Simulation summary

Q: What does RPBE give for ReSnTe4 (space group P3m1)?
A: The density of states within about 0.2 eV of the Fermi energy is 0.843 states/eV per atom.

Q: What does LDA give for LiNaS6Ta2 (space group Cmmm)?
A: The density of states within about 0.2 eV of the Fermi energy is 0.215 states/eV per atom.

Task: estimate the PBE result for Al2CCuGe (space group P3m1) (remark: doubtful).
Answer: V/N 15.1 Å³ per atom

Q: What does LAK give for a 2D form of BiSbSeTe2 (remark: doubtful)?
A: The E_vac − E_CBM is 4.42 eV.

Task: estimate the LDA result for Ga3V3P8 (space group P-6).
Answer: density of states within about 0.4 eV of the Fermi energy 0.437 states/eV per atom

Q: What does r2SCAN give for CuNbO3 (space group R-3)?
A: The V/N is 11.4 Å³ per atom.
Measurements on CuNbO3 (C2/m) find a volume of 13.54 Å³/atom (diffraction).

Task: estimate the PBE+U result for AlF9MnSr2 (space group P2_1).
Answer: largest atomic spin magnetic moment 4.660 μB

Task: estimate the WC result for rocksalt SbSn (space group Fm-3m) (-0.5% uniaxial strain along [001]).
Answer: density of states within about 0.2 eV of the Fermi energy 0.464 states/eV per atom and ⟨vF⟩ 13.30 10⁵ m/s

Q: What does SevenNet-0 (machine-learned potential) give for HfO8Ti3 (space group C222)?
A: The ΔEf is -3.20 eV per atom.

Q: What does r2SCAN give for AlBaGa (space group P-6m2)?
A: The ΔEf is -0.44 eV per atom.

Q: What does r2SCAN+rVV10 give for Al3AsSb2 (space group P3m1)?
A: The V/N is 27.1 Å³ per atom.

Task: estimate the mBJ result for F6ScY (space group P-3m1).
Answer: theoretical energy band gap 6.53 eV